Sm2SbO2 (I4/mmm): calculated and measured properties

Lattice constant c. Calculations give 13.44 Å with PBEsol. In the lab it is 13.323 Å (single crystal, 293 K, single-crystal X-ray diffraction).

Lattice constant a. Calculations give 3.874 Å with PBEsol. In the lab it is 3.922 Å (single crystal, 293 K, single-crystal X-ray diffraction).